Relaxed structures from a DFT study of Ni on Te's site in TeO2 (P41212)

They can include metastable forms and reference structures, such as a clean host or a free molecule. Learned potentials proposed many of the starting structures, and made any amorphous part.

A periodic cell (NiO32Te15, charge -2, atomic moments summing to 1.9 μB), relaxed in r2SCAN with forces of up to 0.16 eV/Å left:
48
Lattice="-9.6885 0 0 0 -9.6885 0 -4.8443 -4.8443 7.7035" pbc="T T T"
Ni -9.317 -9.316 0
Te -9.557 -4.735 0.001
Te -4.693 -4.694 0.002
O -8.042 -6.048 0.543
O -3.084 -6.023 0.509
O -8.093 -1.157 0.467
O -3.087 -1.134 0.503
O -4.171 -8.418 1.392
O -9.019 -3.621 1.423
O -4.119 -3.567 1.389
O -9.012 -8.386 1.638
Te -7.49 -2.226 1.847
Te -2.54 -7.167 1.914
Te -2.515 -2.231 1.922
Te -7.535 -7.239 1.953
O -6.145 -10.318 2.447
O -10.868 -5.569 2.413
O -6.058 -5.459 2.408
O -11.015 -10.324 2.485
O -8.587 -11.441 3.31
O -3.729 -11.447 3.292
O -3.633 -6.593 3.323
O -8.443 -6.535 3.475
Te -9.805 -4.961 3.85
Te -4.989 -4.962 3.837
Te -9.809 -9.833 3.87
Te -4.99 -9.834 3.852
O -11.379 -3.599 4.227
O -6.603 -8.574 4.414
O -11.437 -8.474 4.383
O -6.596 -3.741 4.395
O -5.482 -6.169 5.221
O -5.473 -10.989 5.258
O -10.306 -10.901 5.299
O -10.411 -6.022 5.289
Te -12.084 -12.382 5.75
Te -12.009 -7.38 5.792
Te -7.077 -7.358 5.783
Te -7.071 -12.333 5.857
O -13.231 -4.169 6.066
O -13.26 -9.013 6.31
O -8.411 -8.963 6.319
O -8.464 -4.176 6.279
O -10.894 -12.888 7.16
O -6.002 -12.937 7.238
O -10.867 -7.928 7.197
O -5.978 -7.93 7.201
Te -9.579 -14.402 7.699

A periodic cell (NiO32Te15), relaxed in r2SCAN with forces of up to 0.20 eV/Å left:
48
Lattice="-9.6885 0 0 0 -9.6885 0 -4.8443 -4.8443 7.7035" pbc="T T T"
Te -4.681 -9.558 0.014
Ni -9.185 -9.184 0
Te -4.709 -4.709 0
O -8.065 -0.957 0.376
O -3.087 -6.003 0.515
O -3.171 -1.204 0.506
O -8.053 -6.084 0.604
O -4.163 -8.4 1.416
O -4.182 -3.605 1.428
O -8.998 -3.512 1.355
O -8.986 -8.593 1.671
Te -7.503 -2.084 1.785
Te -2.537 -7.136 1.915
Te -2.58 -2.285 1.929
Te -7.443 -7.17 2.012
O -11.105 -10.32 2.424
O -6.11 -10.303 2.419
O -10.867 -5.548 2.405
O -6.073 -5.623 2.518
O -3.736 -11.481 3.346
O -8.595 -11.337 3.263
O -3.593 -6.573 3.367
O -8.508 -6.601 3.462
Te -9.903 -9.807 3.759
Te -4.984 -9.828 3.853
Te -4.964 -5.058 3.946
Te -9.814 -4.97 3.851
O -11.446 -3.664 4.242
O -11.418 -8.438 4.339
O -6.636 -8.581 4.357
O -6.493 -3.751 4.442
O -10.468 -10.918 5.186
O -5.457 -10.954 5.287
O -5.476 -6.26 5.281
O -10.39 -6.023 5.297
Te -12.015 -12.288 5.691
Te -11.979 -7.379 5.79
Te -7.129 -7.425 5.774
Te -6.928 -12.346 5.919
O -13.441 -4.143 6.031
O -13.245 -9.004 6.289
O -8.449 -9.028 6.276
O -8.358 -4.152 6.35
O -10.932 -12.898 7.1
O -6.05 -8.015 7.198
O -10.846 -7.931 7.19
O -5.801 -12.907 7.328
Te -14.403 -9.524 7.691

A periodic cell (NiO32Te15, atomic moments summing to 1.9 μB), relaxed in r2SCAN with forces of up to 0.21 eV/Å left:
48
Lattice="-9.6885 0 0 0 -9.6885 0 -4.8443 -4.8443 7.7035" pbc="T T T"
Te -4.681 -9.572 0.004
Ni -9.175 -9.172 0
Te -4.704 -4.706 0
O -8.048 -0.98 0.407
O -3.084 -6.014 0.504
O -3.144 -1.183 0.513
O -8.035 -6.075 0.57
O -4.174 -8.407 1.402
O -4.168 -3.606 1.426
O -9.011 -3.528 1.375
O -9.031 -8.519 1.635
Te -7.507 -2.108 1.819
Te -2.548 -7.153 1.91
Te -2.563 -2.278 1.933
Te -7.43 -7.137 1.996
O -6.116 -10.316 2.424
O -10.889 -5.551 2.416
O -11.06 -10.341 2.463
O -6.121 -5.57 2.455
O -3.725 -11.47 3.339
O -8.583 -11.377 3.303
O -3.651 -6.599 3.328
O -8.502 -6.589 3.448
Te -9.873 -9.82 3.818
Te -4.986 -9.83 3.853
Te -9.82 -4.977 3.853
Te -4.979 -5.028 3.883
O -11.433 -3.659 4.258
O -6.625 -8.572 4.366
O -11.444 -8.493 4.377
O -6.535 -3.736 4.399
O -10.415 -10.964 5.248
O -5.498 -6.215 5.24
O -5.471 -10.961 5.281
O -10.395 -6.045 5.291
Te -11.978 -12.271 5.706
Te -11.996 -7.391 5.796
Te -7.121 -7.408 5.77
Te -6.954 -12.349 5.883
O -13.367 -4.186 6.071
O -13.252 -9.017 6.302
O -8.449 -9.015 6.278
O -8.372 -4.167 6.33
O -10.92 -12.879 7.134
O -6.026 -7.987 7.192
O -10.858 -7.931 7.201
O -5.825 -12.887 7.297
Te -14.416 -9.525 7.7

A periodic cell (NiO32Te15, atomic moments summing to 3.7 μB), relaxed in r2SCAN with forces of up to 0.20 eV/Å left:
48
Lattice="-9.6885 0 0 0 -9.6885 0 -4.8443 -4.8443 7.7035" pbc="T T T"
Te -4.707 -9.569 0.011
Te -4.692 -4.693 0.002
O -7.959 -6.009 0.54
O -3.075 -6.019 0.498
O -3.144 -1.16 0.506
O -8.247 -1.138 0.459
O -4.168 -8.415 1.4
O -9.05 -3.609 1.432
O -4.141 -3.594 1.423
O -8.935 -8.35 1.556
Te -2.545 -7.151 1.913
Te -2.554 -2.258 1.926
Te -7.563 -2.198 1.85
Te -7.398 -7.1 1.97
O -6.162 -10.349 2.424
O -10.9 -5.553 2.43
O -6.063 -5.52 2.422
O -11.032 -10.314 2.452
O -3.715 -11.466 3.334
O -8.613 -11.425 3.34
O -3.657 -6.603 3.328
O -8.441 -6.54 3.439
Te -9.855 -9.802 3.827
Te -5.025 -9.869 3.853
Te -9.813 -4.967 3.851
Te -4.959 -5.01 3.876
O -11.384 -3.596 4.265
O -6.621 -8.559 4.371
O -11.446 -8.499 4.378
O -6.582 -3.77 4.364
O -5.507 -11.007 5.28
O -10.364 -10.905 5.282
O -5.471 -6.187 5.252
O -10.398 -6.054 5.275
Te -11.942 -12.242 5.734
Te -11.993 -7.387 5.793
Te -7.103 -7.398 5.778
Te -7.045 -12.407 5.852
O -13.195 -4.089 6.146
O -13.259 -9.011 6.305
O -8.438 -8.987 6.285
O -8.453 -4.206 6.272
O -5.985 -13.092 7.243
O -10.854 -12.803 7.165
O -6.004 -7.987 7.199
O -10.863 -7.92 7.208
Ni -14.069 -14.068 7.702
Te -14.413 -9.551 7.692

A periodic cell (NiO32Te15, charge +2, atomic moments summing to 1.8 μB), relaxed in r2SCAN with forces of up to 0.81 eV/Å left:
48
Lattice="-9.6885 0 0 0 -9.6885 0 -4.8443 -4.8443 7.7035" pbc="T T T"
Te -9.535 -4.697 0
Te -4.691 -4.698 0.018
O -8.053 -6.096 0.53
O -3.082 -5.868 0.507
O -2.971 -1.04 0.487
O -8.159 -1.134 0.653
Ni -9.662 -9.73 0.927
O -4.193 -8.303 1.301
O -8.939 -3.607 1.439
O -4.199 -3.46 1.406
Te -2.554 -7.104 1.83
Te -7.325 -2.334 1.825
Te -2.605 -2.326 1.812
O -9.273 -8.303 2.009
Te -7.493 -7.18 1.96
O -6.037 -10.342 2.277
O -5.965 -5.638 2.335
O -10.486 -10.437 2.409
O -10.868 -5.575 2.374
O -3.486 -11.251 3.279
O -3.577 -6.622 3.331
O -8.347 -6.42 3.47
O -8.171 -11.57 3.562
Te -4.994 -9.782 3.731
Te -4.937 -5.094 3.805
Te -9.838 -5 3.84
Te -9.743 -9.562 3.941
O -6.607 -3.857 4.237
O -11.408 -8.589 4.317
O -11.565 -3.757 4.347
O -6.64 -8.619 4.377
O -5.528 -11.089 5
O -10.354 -10.984 5.195
O -5.423 -6.261 5.198
O -10.386 -6.175 5.212
Te -7.239 -12.148 5.276
Te -11.873 -12.119 5.628
Te -11.998 -7.404 5.751
Te -7.045 -7.368 5.755
O -8.442 -4.071 6.175
O -13.249 -9.053 6.257
O -8.494 -8.949 6.294
O -4.666 -13.711 7.002
O -5.754 -12.958 7.105
O -11 -12.899 7.099
O -10.922 -7.909 7.197
O -5.992 -7.945 7.218
Te -9.515 -14.331 7.61

A periodic cell (NiO32Te15, charge +4), relaxed in r2SCAN with forces of up to 0.43 eV/Å left:
48
Lattice="-9.6885 0 0 0 -9.6885 0 -4.8443 -4.8443 7.7035" pbc="T T T"
Te -9.498 -4.649 0.009
O -3.108 -5.911 0.33
O -2.938 -1.006 0.466
O -8.098 -6.125 0.587
O -8.252 -0.889 0.731
Ni -9.705 -9.54 1.136
O -4.097 -3.543 1.108
O -4.213 -8.296 1.302
O -8.976 -3.494 1.435
Te -2.578 -2.35 1.719
Te -2.595 -7.054 1.768
Te -7.471 -2.112 1.929
Te -7.269 -7.011 2.01
O -5.941 -5.5 2.233
O -6.019 -10.342 2.319
O -10.853 -5.592 2.333
O -10.593 -10.511 2.404
O -9.066 -8.708 2.646
O -3.573 -11.444 3.204
O -3.635 -6.519 3.255
O -8.232 -6.307 3.462
O -8.304 -11.247 3.656
Te -4.903 -9.837 3.749
Te -4.882 -4.958 3.73
Te -9.876 -4.999 3.832
Te -9.772 -9.866 4.052
O -6.454 -8.44 4.224
O -6.601 -3.69 4.195
O -11.304 -8.72 4.367
O -11.696 -3.984 4.432
O -5.501 -10.992 5.122
O -10.46 -11.228 5.197
O -10.294 -6.271 5.16
O -5.424 -6.053 5.172
Te -7.107 -12.222 5.557
Te -6.929 -7.246 5.606
Te -12.009 -12.325 5.689
O -8.815 -9.244 5.664
Te -11.903 -7.457 5.714
O -8.411 -4.083 6.189
O -13.154 -9.044 6.305
O -11.046 -12.972 7.147
O -6.048 -8.007 7.081
O -4.789 -13.741 7.198
O -5.795 -12.804 7.235
O -10.809 -7.912 7.178
Te -9.641 -9.603 7.546
Te -9.486 -14.369 7.63

A periodic cell (NiO32Te15, charge +4, atomic moments summing to 3.7 μB), relaxed in r2SCAN with forces of up to 0.31 eV/Å left:
48
Lattice="-9.6885 0 0 0 -9.6885 0 -4.8443 -4.8443 7.7035" pbc="T T T"
Te -9.492 -4.643 0.018
O -3.096 -5.928 0.311
O -2.943 -0.98 0.497
O -8.112 -6.136 0.591
O -8.118 -1.086 0.647
O -4.085 -3.545 1.069
Ni -9.52 -9.759 1.189
O -4.259 -8.267 1.305
O -8.917 -3.531 1.455
Te -2.569 -2.326 1.746
Te -2.619 -7.066 1.752
Te -7.327 -2.238 1.903
Te -7.277 -6.985 2.036
O -5.94 -5.489 2.224
O -6.047 -10.308 2.305
O -10.841 -5.636 2.328
O -10.684 -10.538 2.45
O -8.99 -8.738 2.72
O -3.644 -11.486 3.203
O -3.638 -6.5 3.242
O -8.208 -6.222 3.472
O -8.303 -11.315 3.609
Te -4.909 -9.824 3.725
Te -4.853 -4.933 3.702
Te -9.892 -5.019 3.833
Te -9.788 -9.865 4.045
O -6.38 -8.352 4.228
O -6.606 -3.678 4.203
O -11.335 -8.743 4.399
O -11.756 -4.024 4.451
O -5.599 -10.935 5.093
O -10.435 -11.275 5.179
O -10.29 -6.299 5.162
O -5.363 -5.986 5.188
Te -7.252 -12.117 5.406
Te -6.863 -7.189 5.622
Te -12.009 -12.325 5.676
O -8.809 -9.283 5.672
Te -11.92 -7.457 5.722
O -8.406 -4.043 6.206
O -13.152 -9.064 6.308
O -11.074 -12.993 7.137
O -5.971 -7.928 7.101
O -10.82 -7.93 7.182
O -5.044 -13.631 7.261
O -5.844 -12.629 7.268
Te -9.637 -9.613 7.543
Te -9.489 -14.359 7.628

A periodic cell (NiO32Te15, charge -4), relaxed in r2SCAN with forces of up to 0.22 eV/Å left:
48
Lattice="-9.6885 0 0 0 -9.6885 0 -4.8443 -4.8443 7.7035" pbc="T T T"
Te -9.627 -4.718 0.02
O -3.108 -6.054 0.502
O -8.037 -1.099 0.529
O -3.09 -1.193 0.553
O -8.077 -5.841 0.676
O -4.157 -8.476 1.385
O -4.133 -3.609 1.38
O -9.181 -3.532 1.416
O -9.302 -8.315 1.748
Te -7.699 -7.33 1.836
Te -2.518 -7.203 1.89
Te -7.521 -2.25 1.864
Te -2.513 -2.268 1.981
O -5.994 -5.523 2.348
O -10.877 -5.601 2.406
O -6.144 -10.352 2.454
O -11.097 -10.359 2.576
O -3.782 -11.494 3.304
O -8.616 -11.442 3.338
O -3.602 -6.62 3.308
O -8.448 -6.514 3.488
Te -4.988 -5.002 3.795
Te -9.845 -9.835 3.912
Te -5.001 -9.846 3.852
Te -9.821 -4.964 3.855
O -11.359 -3.609 4.226
O -6.651 -8.626 4.401
O -11.464 -8.45 4.396
O -6.596 -3.777 4.37
O -5.512 -6.258 5.127
O -5.509 -10.99 5.249
O -10.447 -6.034 5.299
O -10.364 -10.838 5.359
Te -7.113 -7.356 5.724
Te -7.095 -12.366 5.84
Te -12.049 -7.365 5.813
Te -12.193 -12.547 5.888
O -13.17 -4.469 5.944
O -13.322 -9.003 6.319
O -8.456 -8.973 6.321
O -8.379 -4.336 6.288
O -10.69 -12.923 7.033
O -5.947 -12.879 7.178
O -10.903 -7.953 7.203
O -6.04 -7.937 7.153
Te -9.563 -14.47 7.686
Ni -13.68 -13.686 7.698
Te -9.575 -9.574 7.702

A periodic cell (NiO32Te15, charge -4, atomic moments summing to 1.7 μB), relaxed in r2SCAN with forces of up to 0.14 eV/Å left:
48
Lattice="-9.6885 0 0 0 -9.6885 0 -4.8443 -4.8443 7.7035" pbc="T T T"
Te -4.725 -9.616 0.005
O -3.103 -6.05 0.495
O -3.079 -1.183 0.547
O -7.983 -1.055 0.499
O -8.111 -5.991 0.623
O -4.168 -8.466 1.409
O -4.12 -3.6 1.388
O -9.053 -3.532 1.357
O -9.243 -8.364 1.802
Te -7.477 -2.207 1.849
Te -7.669 -7.319 1.924
Te -2.489 -7.183 1.898
Te -2.499 -2.256 1.969
O -10.825 -5.585 2.414
O -6.031 -5.531 2.362
O -6.118 -10.326 2.462
O -11.075 -10.347 2.571
O -3.751 -11.476 3.312
O -8.596 -11.421 3.308
O -3.584 -6.591 3.317
O -8.411 -6.499 3.513
Te -4.978 -4.995 3.783
Te -9.84 -9.823 3.921
Te -4.963 -9.806 3.852
Te -9.761 -4.913 3.853
O -11.343 -3.565 4.194
O -6.633 -8.593 4.392
O -11.435 -8.428 4.385
O -6.576 -3.75 4.396
O -5.503 -6.231 5.133
O -5.483 -10.96 5.242
O -10.375 -10.873 5.344
O -10.431 -5.979 5.291
Te -7.1 -7.341 5.736
Te -12.166 -12.516 5.786
Te -12.028 -7.334 5.804
Te -7.052 -12.319 5.854
O -13.21 -4.403 5.899
O -13.309 -9.014 6.296
O -8.444 -8.964 6.315
O -8.376 -4.207 6.348
O -10.836 -12.957 7.084
O -5.899 -12.825 7.204
O -10.893 -7.946 7.207
O -6.027 -7.924 7.157
Ni -13.855 -13.854 7.702
Te -14.459 -9.571 7.699
Te -9.563 -9.562 7.703

A periodic cell (NiO32Te15, charge -3, atomic moments summing to 1 μB), relaxed in r2SCAN with forces of up to 0.17 eV/Å left:
48
Lattice="-9.6885 0 0 0 -9.6885 0 -4.8443 -4.8443 7.7035" pbc="T T T"
Ni -9.009 -9.008 0
Te -9.602 -4.689 0.007
Te -4.711 -4.71 0
O -3.088 -6.035 0.506
O -3.064 -1.158 0.541
O -7.99 -1.055 0.502
O -8.125 -5.968 0.621
O -4.155 -8.438 1.389
O -4.125 -3.583 1.38
O -9.073 -3.524 1.391
O -9.255 -8.367 1.799
Te -7.691 -7.311 1.912
Te -2.512 -7.188 1.893
Te -7.484 -2.189 1.858
Te -2.503 -2.244 1.967
O -10.841 -5.575 2.402
O -6.042 -5.535 2.36
O -6.124 -10.312 2.455
O -11.086 -10.343 2.579
O -3.766 -11.474 3.303
O -8.591 -11.419 3.323
O -3.593 -6.607 3.308
O -8.435 -6.513 3.51
Te -4.989 -4.999 3.78
Te -9.843 -9.836 3.925
Te -4.975 -9.818 3.855
Te -9.796 -4.952 3.851
O -11.358 -3.59 4.192
O -6.63 -8.608 4.402
O -11.449 -8.437 4.396
O -6.572 -3.746 4.382
O -5.498 -6.241 5.127
O -5.467 -10.967 5.254
O -10.379 -10.887 5.345
O -10.419 -5.995 5.301
Te -7.086 -7.345 5.738
Te -12.152 -12.535 5.79
Te -7.034 -12.326 5.846
Te -12.031 -7.354 5.809
O -13.211 -4.408 5.905
O -13.282 -8.998 6.316
O -8.428 -8.967 6.324
O -8.368 -4.228 6.313
O -10.812 -12.968 7.084
O -5.9 -12.832 7.202
O -10.881 -7.931 7.198
O -6.002 -7.907 7.165
Te -9.533 -14.445 7.695

A periodic cell (NiO32Te15, charge -1, atomic moments summing to 1 μB), relaxed in r2SCAN with forces of up to 0.20 eV/Å left:
48
Lattice="-9.6885 0 0 0 -9.6885 0 -4.8443 -4.8443 7.7035" pbc="T T T"
Ni -9.213 -9.212 0
Te -9.563 -4.685 0.001
Te -4.702 -4.702 0
O -8.056 -0.979 0.416
O -3.082 -6.026 0.508
O -3.103 -1.159 0.507
O -8.055 -6.065 0.555
O -4.162 -8.417 1.406
O -4.144 -3.587 1.403
O -9.001 -3.533 1.38
O -9.025 -8.456 1.653
Te -7.5 -2.104 1.82
Te -2.537 -7.163 1.914
Te -2.536 -2.253 1.934
Te -7.501 -7.202 1.963
O -6.125 -10.292 2.435
O -10.877 -5.549 2.413
O -6.099 -5.517 2.435
O -11.045 -10.336 2.486
O -3.741 -11.455 3.306
O -8.57 -11.387 3.305
O -3.638 -6.606 3.326
O -8.487 -6.571 3.454
Te -4.975 -5.008 3.846
Te -9.852 -9.82 3.858
Te -4.975 -9.819 3.854
Te -9.811 -4.965 3.851
O -11.417 -3.643 4.249
O -6.61 -8.584 4.4
O -11.448 -8.479 4.379
O -6.543 -3.725 4.398
O -5.492 -6.199 5.221
O -5.448 -10.969 5.272
O -10.362 -10.941 5.271
O -10.392 -6.029 5.292
Te -12.049 -12.346 5.74
Te -12.005 -7.377 5.792
Te -7.097 -7.378 5.772
Te -6.95 -12.345 5.883
O -13.302 -4.18 6.051
O -13.261 -9.002 6.299
O -8.43 -8.988 6.302
O -8.379 -4.156 6.324
O -10.912 -12.9 7.149
O -10.868 -7.927 7.197
O -6.004 -7.944 7.2
O -5.826 -12.901 7.289
Te -9.532 -14.407 7.702

A periodic cell (NiO32Te15, charge -1, atomic moments summing to 2.8 μB), relaxed in r2SCAN with forces of up to 0.20 eV/Å left:
48
Lattice="-9.6885 0 0 0 -9.6885 0 -4.8443 -4.8443 7.7035" pbc="T T T"
Te -4.715 -9.565 0.001
Te -4.696 -4.697 0.003
O -8.008 -6.039 0.543
O -3.084 -6.02 0.503
O -3.116 -1.153 0.502
O -8.128 -1.143 0.46
O -4.169 -8.417 1.394
O -9.028 -3.608 1.421
O -4.139 -3.586 1.409
O -8.943 -8.411 1.604
Te -7.507 -2.208 1.848
Te -2.547 -7.161 1.912
Te -2.538 -2.25 1.924
Te -7.466 -7.17 1.964
O -6.149 -10.327 2.437
O -10.882 -5.561 2.42
O -6.087 -5.503 2.428
O -11.022 -10.325 2.461
O -3.722 -11.454 3.31
O -8.598 -11.431 3.319
O -3.653 -6.598 3.32
O -8.454 -6.55 3.46
Te -9.827 -9.834 3.839
Te -5.002 -9.844 3.851
Te -9.807 -4.966 3.85
Te -4.992 -4.982 3.865
O -11.392 -3.609 4.242
O -6.611 -8.566 4.397
O -11.441 -8.494 4.385
O -6.588 -3.75 4.385
O -5.484 -6.174 5.246
O -5.483 -10.991 5.266
O -10.35 -10.931 5.277
O -10.404 -6.035 5.284
Te -12.004 -12.304 5.734
Te -12.003 -7.389 5.794
Te -7.095 -7.38 5.784
Te -7.05 -12.35 5.857
O -13.253 -4.095 6.101
O -13.259 -9.012 6.309
O -8.431 -8.984 6.298
O -8.45 -4.186 6.282
O -5.986 -12.965 7.247
O -10.882 -12.852 7.157
O -5.997 -7.959 7.204
O -10.864 -7.928 7.204
Ni -14.09 -14.091 7.699
Te -14.409 -9.562 7.701

A periodic cell (NiO32Te15, charge +1, atomic moments summing to 2.8 μB), relaxed in r2SCAN with forces of up to 0.50 eV/Å left:
48
Lattice="-9.6885 0 0 0 -9.6885 0 -4.8443 -4.8443 7.7035" pbc="T T T"
Te -4.661 -4.686 0.029
O -3.018 -5.925 0.476
O -8.072 -1.109 0.522
O -3.018 -1.062 0.503
O -8.068 -6.118 0.554
Ni -9.572 -9.687 0.772
O -4.183 -8.31 1.341
O -8.953 -3.582 1.404
O -4.131 -3.496 1.42
Te -7.382 -2.27 1.836
Te -2.547 -2.288 1.845
Te -2.522 -7.108 1.858
O -9.045 -8.402 1.992
Te -7.431 -7.163 1.99
O -10.643 -10.351 2.294
O -6.009 -10.336 2.303
O -5.975 -5.486 2.333
O -10.803 -5.596 2.379
O -3.496 -11.288 3.315
O -3.562 -6.53 3.303
O -8.346 -11.414 3.387
O -8.301 -6.4 3.493
Te -5.006 -9.784 3.79
Te -9.706 -9.725 3.84
Te -4.968 -5.05 3.836
Te -9.798 -5.006 3.859
O -11.392 -8.608 4.317
O -6.64 -3.785 4.331
O -6.681 -8.645 4.37
O -11.583 -3.818 4.372
O -5.513 -11.062 5.082
O -5.451 -6.335 5.11
O -10.384 -11.065 5.154
O -10.335 -6.18 5.232
Te -11.89 -12.168 5.644
Te -7.183 -12.198 5.568
Te -11.949 -7.461 5.74
Te -7.075 -7.391 5.751
O -13.217 -9.082 6.27
O -8.457 -8.976 6.292
O -8.432 -4.08 6.256
O -5.062 -13.788 6.839
O -11.003 -12.916 7.128
O -5.917 -12.679 7.11
O -10.873 -7.95 7.204
O -5.978 -7.948 7.187
Te -9.524 -14.355 7.68
Te -14.37 -9.554 7.701

A periodic cell (NiO32Te15, charge +3, atomic moments summing to 1 μB), relaxed in r2SCAN with forces of up to 0.30 eV/Å left:
48
Lattice="-9.6885 0 0 0 -9.6885 0 -4.8443 -4.8443 7.7035" pbc="T T T"
Te -9.516 -4.657 0.023
O -3.067 -6.013 0.301
O -2.894 -0.991 0.498
O -8.125 -6.142 0.614
O -8.157 -0.98 0.618
Ni -9.702 -9.633 1.048
O -4.006 -3.571 0.99
O -4.213 -8.331 1.364
O -8.98 -3.508 1.431
Te -2.58 -7.083 1.785
Te -2.503 -2.304 1.785
Te -7.429 -2.137 1.866
Te -7.324 -7.032 2.062
O -6.044 -10.285 2.325
O -10.833 -5.6 2.338
O -5.945 -5.538 2.252
O -10.742 -10.526 2.455
O -9.08 -8.706 2.664
O -3.653 -11.493 3.189
O -3.61 -6.508 3.267
O -8.363 -11.258 3.544
O -8.218 -6.219 3.497
Te -4.9 -9.84 3.739
Te -4.897 -4.954 3.729
Te -9.887 -5.015 3.854
Te -9.785 -9.866 3.991
O -6.419 -8.384 4.245
O -6.59 -3.693 4.237
O -11.339 -8.759 4.388
O -11.732 -4.009 4.511
O -5.534 -10.965 5.121
O -10.419 -11.252 5.171
O -10.293 -6.31 5.158
O -5.398 -6.024 5.212
Te -7.168 -12.165 5.513
O -8.816 -9.246 5.635
Te -6.908 -7.221 5.636
Te -11.974 -12.305 5.734
Te -11.92 -7.481 5.717
O -13.177 -9.055 6.314
O -8.362 -4.074 6.26
O -4.831 -13.53 7.088
O -6.007 -7.962 7.108
O -11.005 -12.952 7.186
O -5.871 -12.701 7.2
O -10.836 -7.952 7.179
Te -9.616 -9.605 7.497
Te -9.457 -14.384 7.67

A periodic cell (NiO32Te15, charge +3, atomic moments summing to 2.8 μB), relaxed in r2SCAN with forces of up to 0.64 eV/Å left:
48
Lattice="-9.6885 0 0 0 -9.6885 0 -4.8443 -4.8443 7.7035" pbc="T T T"
Te -9.502 -4.668 0.021
O -3.084 -5.966 0.305
O -2.941 -1.022 0.499
O -8.126 -6.152 0.631
O -8.126 -0.997 0.613
Ni -9.661 -9.671 1.049
O -4.056 -3.564 1.054
O -4.21 -8.31 1.336
O -8.97 -3.508 1.422
Te -2.58 -7.077 1.773
Te -2.538 -2.335 1.779
Te -7.423 -2.143 1.893
Te -7.309 -7.038 2.064
O -6.025 -10.3 2.31
O -10.827 -5.605 2.344
O -5.955 -5.522 2.268
O -10.724 -10.524 2.425
O -9.059 -8.681 2.63
O -3.641 -11.488 3.213
O -3.611 -6.511 3.246
O -8.359 -11.228 3.544
O -8.212 -6.248 3.507
Te -4.909 -9.832 3.747
Te -4.893 -4.954 3.745
Te -9.875 -5 3.849
Te -9.775 -9.853 3.973
O -6.451 -8.411 4.223
O -6.56 -3.716 4.296
O -11.319 -8.713 4.37
O -11.706 -3.979 4.455
O -5.531 -10.957 5.125
O -10.444 -11.217 5.177
O -10.299 -6.258 5.189
O -5.38 -6.093 5.176
Te -7.144 -12.193 5.575
O -8.814 -9.241 5.635
Te -6.92 -7.236 5.617
Te -11.981 -12.299 5.7
Te -11.909 -7.475 5.725
O -13.143 -9.074 6.323
O -8.367 -4.092 6.256
O -4.953 -13.603 7.124
O -11.014 -12.956 7.148
O -6.032 -8.008 7.079
O -5.863 -12.574 7.215
O -10.811 -7.931 7.183
Te -9.618 -9.608 7.518
Te -9.476 -14.385 7.664

A periodic cell (NiO32Te15, charge +3, net moment 3 μB), relaxed in HSE06 with forces of up to 0.19 eV/Å left:
48
Lattice="-9.6885 0 0 0 -9.6885 0 -4.8443 -4.8443 7.7035" pbc="T T T"
Te -9.488 -4.645 0.032
O -3.089 -5.969 0.3
O -2.9 -0.995 0.538
O -8.166 -6.172 0.641
O -8.148 -1.018 0.616
O -4.026 -3.571 1.024
Ni -9.744 -9.727 1.073
O -4.194 -8.31 1.348
O -8.953 -3.528 1.446
Te -2.595 -7.052 1.765
Te -2.553 -2.326 1.799
Te -7.424 -2.129 1.879
Te -7.348 -7.035 2.074
O -6.027 -10.291 2.303
O -10.841 -5.595 2.348
O -5.981 -5.555 2.267
O -10.735 -10.587 2.515
O -9.078 -8.711 2.676
O -3.679 -11.503 3.205
O -3.621 -6.469 3.228
O -8.236 -6.249 3.51
O -8.331 -11.228 3.565
Te -4.91 -9.846 3.728
Te -4.913 -4.953 3.706
Te -9.887 -5.01 3.844
Te -9.765 -9.861 3.998
O -6.402 -8.391 4.234
O -6.588 -3.686 4.25
O -11.306 -8.743 4.405
O -11.689 -3.947 4.444
O -5.566 -10.95 5.101
O -10.4 -11.216 5.219
O -10.335 -6.252 5.175
O -5.394 -6.042 5.166
Te -7.177 -12.153 5.497
O -8.811 -9.24 5.648
Te -6.874 -7.233 5.62
Te -11.931 -12.301 5.709
Te -11.897 -7.494 5.727
O -8.336 -4.063 6.279
O -13.129 -9.069 6.352
O -4.971 -13.591 7.031
O -5.975 -7.961 7.081
O -10.994 -12.983 7.151
O -5.876 -12.677 7.162
O -10.799 -7.935 7.174
Te -9.606 -9.589 7.492
Te -9.438 -14.362 7.665

A periodic cell (NiO32Te15, charge +2, net moment 2 μB), relaxed in HSE06 with forces of up to 0.19 eV/Å left:
48
Lattice="-9.6885 0 0 0 -9.6885 0 -4.8443 -4.8443 7.7035" pbc="T T T"
Te -4.683 -4.67 0.015
O -8.136 -6.144 0.545
O -3.108 -5.832 0.519
O -3.03 -1.046 0.476
O -8.139 -1.179 0.668
Ni -9.6 -9.779 0.922
O -4.178 -8.288 1.272
O -8.875 -3.635 1.439
O -4.223 -3.449 1.418
Te -2.582 -7.084 1.815
Te -7.298 -2.368 1.818
Te -2.656 -2.299 1.8
Te -7.548 -7.18 1.992
O -9.217 -8.328 2.051
O -6.063 -10.343 2.291
O -5.955 -5.612 2.317
O -10.485 -10.448 2.413
O -10.871 -5.587 2.378
O -3.52 -11.229 3.271
O -3.577 -6.627 3.317
O -8.344 -6.378 3.496
O -8.162 -11.608 3.559
Te -5.021 -9.786 3.728
Te -4.945 -5.095 3.775
Te -9.859 -5.002 3.837
Te -9.765 -9.544 3.915
O -11.397 -8.558 4.296
O -6.575 -3.869 4.266
O -11.56 -3.722 4.342
O -6.632 -8.603 4.393
O -5.581 -11.081 4.995
Te -7.263 -12.15 5.226
O -10.368 -10.95 5.202
O -5.41 -6.245 5.181
O -10.442 -6.149 5.211
Te -11.853 -12.095 5.617
Te -12.001 -7.404 5.743
Te -7.006 -7.347 5.758
O -8.5 -4.067 6.142
O -13.235 -9.065 6.258
O -8.498 -8.894 6.32
O -4.495 -13.749 7.058
O -11.009 -12.883 7.091
O -5.636 -13.232 7.157
O -10.964 -7.878 7.209
O -5.955 -7.916 7.213
Te -9.546 -14.296 7.588
Te -14.358 -9.523 7.7
